First-principles data

Calculations on PtSeTe [P3m1] (at 1 GPa) with r2SCAN+rVV10 yield a volume of 22 Å³ per atom.

Calculations on Mg₂GeSiO₆ [Cc] with MACE-MPA-0 (machine-learned potential) yield a volume of 11 Å³ per atom.

Calculations on ordered W₀.₅Mo₀.₅O₃ [P4/n] (+1.2% biaxial strain in the (001) plane) with PBEsol yield a volume of 14 Å³ per atom.

Calculations on ordered SiTe₀.₅S₁.₅ [C2] with AM05 yield a volume of 26 Å³ per atom.

Calculations on ReTiW₂S₈ [P3m1] (+2% uniaxial strain along [11-20]) with PBE+D3(BJ) yield a volume of 18 Å³ per atom.

With PET-OMat-S (machine-learned potential), we obtain for tantalum dioxyfluoride [P4₂/mmc] (+3% biaxial strain in the (001) plane) a volume of 16 Å³ per atom.

With r2SCAN+D3(BJ), we obtain for trisulfur dichloride [P2₁/c] a volume of 23 Å³ per atom.

With LDA, we obtain for ordered Hf₀.₂₅Zr₀.₇₅O₂ [C2/m] (at 8 GPa) a volume of 10 Å³ per atom.

Calculations on paraelectric lithium niobate (at 9 GPa) with PBEsol yield a volume of 10 Å³ per atom. Experiment gives LiNbO3 (R-3c) at ambient pressure a volume of 10.29 Å³/atom (diffraction).

With PBEsol, we obtain for Sn₂NF₄Br [Pmmm] a volume of 21 Å³ per atom.

Calculations on Zn₅HgTe₆ [Cm] with PET-MAD-S 1.6 (machine-learned potential) yield a volume of 30 Å³ per atom.

Calculations on Mg₄NaRb₃F₁₂ [Im3̄m] (+2.25% biaxial strain in the (111) plane) with PBE yield a volume of 14 Å³ per atom.

Calculations on Fe3CoNi8 [Pmmm] with EAM (force field) yield a volume of 11 Å³ per atom.

With r2SCAN+D3(BJ), we obtain for AsCl5 [P21/c] a volume of 29 Å³ per atom.

Calculations on Ni₃PtTi₄Si₄ [Pm] with CHGNet 0.3.0 (machine-learned potential) yield a volume of 14 Å³ per atom.

Calculations on dicobalt boride [I4/mcm] with PBE (remark: doubtful) yield a volume of 9 Å³ per atom. As measured, it has a volume of 8.85 Å³/atom (diffraction).